Calculated properties

TiSiC₂ in P4̄m2
functional: MS2
remark: doubtful: it includes the strain energy of another functional's geometry
E_form: 0.0 eV per atom

Zr₄Fe₇Ge₆ in Im3̄m, ε_biax = +4.5% in the (001) plane
functional: DFT-r2SCAN
total magnetic moment per atom: 1.0 Bohr magnetons per atom

ScHfAu₄Si₂ in Amm2
functional: SevenNet-0 (machine-learned potential)
remark: doubtful: it relaxed to a cell whose proportions differ from the given one's by over 8%
modulus of rigidity (Hill average): 18.07 GPa
Hill-averaged Young's modulus: 51.77 GPa
VRH Poisson's ratio: 0.433
isotropic aggregate VP: 3.482 km/s
S-wave velocity of the polycrystalline material: 1.200 km/s
Debye temperature (elastic): 156.0 K

Na2LaSbTe3S in Pm
functional: GW (G₀W₀@r2SCAN)
computed Eg: 1.9 eV

hexagonal La₂O₃ in P3̄m1, [0001]–[11̄00] shear strain: +2.4%
functional: TASK
remark: doubtful
effective mass of electrons: 1.53 mₑ

Au₂BiScSe₄ in Amm2
functional: DFT-PBEsol
strong-absorption onset (α = 10 μm⁻¹): 1.271 eV
reflectance R at λ = 589 nm: 44.49 %
index of refraction at 589 nm: 3.964
k (589 nm): 1.980
index of refraction at 193 nm: 1.608
k (193 nm): 1.654

InSbSe₃ in P3m1
functional: TASK
hole effective mass (harmonic mean over directions): 0.636 mₑ

Co₂NiAl in Fm3̄m
functional: BEEF-vdW
total magnetic moment per atom: 0.7 Bohr magnetons per atom

ordered Ge₁.₅Si₁.₅C₂ in Imm2
functional: DFT-r2SCAN
atomic volume: 13 A^3/atom

wurtzite GaSb in P63mc
functional: DFT-HSE06
computed Eg^dir: 0.569 eV
observed: GaSb (P63mc): band gap = 0.84 eV (nanostructure, monochromated valence EELS onset)

LuScH₂Br₄ in P6̄2m
functional: rev-vdW-DF2
total energy with respect to the P6̄m2-ordered phase: -1.715 meV atom⁻¹

naphthalene (C₁₀H₈)
functional: r2SCAN+D3(BJ)
maximum first-shell bond length around hydrogen: 1.084 angstrom

RbTlLi₂Cd₂Te₄ in C222
functional: DFT-HSE06
E_form: -0.8 eV per atom

Ba₃ZnSe₄ in R3̄c
functional: B1WC
computed Eg^dir: 2.780 eV
median energy of optical transitions: 6.529 eV

Hf₄GaO₈ in F4̄3m
functional: DFT-r2SCAN
near-Fermi-level density of states (DOS, window half-width ≈ 0.4 eV): 0.229 states/eV per atom

BiPO₄ in I4₁/a
functional: DFT-PBEsol
computed Eg^dir: 3.698 eV

HfPd₇ in Fm3̄m, external pressure of 1.5 GPa
functional: GFN1-xTB (tight binding)
atomic volume: 17 A^3/atom

Hf₄PtPd in P4/mmm, ε_biax = +0.75% in the (001) plane
functional: DFT-r2SCAN
atomic volume: 19 A^3/atom

C18H10Cl2As2 in P21/c
functional: HSE06+D3
computed Eg: 3.5 eV

Hf₂ZrNi₄Si₄ in Immm
functional: DFT-PBEsol
near-Fermi-level density of states (DOS, window half-width ≈ 0.4 eV): 0.376 states/eV per atom
modulus of rigidity (Hill average): 120.2 GPa
Hill-averaged Young's modulus: 297.4 GPa
VRH Poisson's ratio: 0.237
isotropic aggregate VP: 6.325 km/s
S-wave velocity of the polycrystalline material: 3.713 km/s

Fe₄IrAl₅ in P4/mmm, ε_biax = +0.8% in the (001) plane
functional: DFT-PBEsol
εzz (z normal to the (001) plane): -0.739 %

ScVCr₂O₆ in R3
functional: MS-PBEl
remark: not the ground state
maximum site-projected spin moment: 2.910 μB

IAtCl₂ in P1̄
functional: PET-MAD-S 1.6+D3(BJ) (machine-learned potential)
atomic volume: 35 A^3/atom

Al₃B₂Sb₅ in I4̄m2
functional: DFT-HSE06
computed Eg^dir: 0.799 eV

WIrNi₄ in F4̄3m, ε_biax = -1.5% in the (001) plane
functional: PBEsol+DMFT
largest long-lived d-shell local moment in the paramagnetic state: 0.137 μB
largest instantaneous d-shell magnetic moment: 1.038 μB
quasiparticle mass enhancement 1/Z: 1.509

B2 AgSc in Pm3̄m, ε_biax = +0.5% in the (001) plane
functional: PET-OMat-S (machine-learned potential)
lowest zone-center optical phonon frequency (negative if imaginary): 157.1 cm^-1

Fe₇Ge in I4/mmm
functional: PET-OMat-S (machine-learned potential)
lowest zone-center optical phonon frequency (negative if imaginary): 141.3 cm^-1

ordered In₀.₃₇₅Ga₀.₆₂₅P₀.₈₇₅Sb₀.₁₂₅ in Pm
functional: PET-OMat-S (machine-learned potential)
E_form: -0.2 eV per atom

Y4HfZr3O14 in R-3m
functional: SevenNet-0+D3(BJ) (machine-learned potential)
bulk modulus B: 171 GPa

2H delafossite CuAlO₂, ε_biax = +0.5% in the (101̄0) plane
functional: DFT-PBEsol
atomic volume: 10 A^3/atom
observed: unstrained CuAlO2 (P63/mmc): volume = 9.99 Å³/atom (diffraction)

NiWO4 in P2/c
functional: LAK
maximum site-projected spin moment: 1.694 μB
observed: ordered moment = 2.25 μB (single crystal, for Ni, single-crystal neutron diffraction)

Ti₄MnAu₃ in P4/mmm, using the Ti₄MnCu₃ cell parameters
functional: r2SCAN+rVV10
near-Fermi-level density of states (DOS, window half-width ≈ 0.2 eV): 0.798 states/eV per atom
spin polarization P close to the Fermi level: 16.52 %
maximum site-projected spin moment: 0.894 μB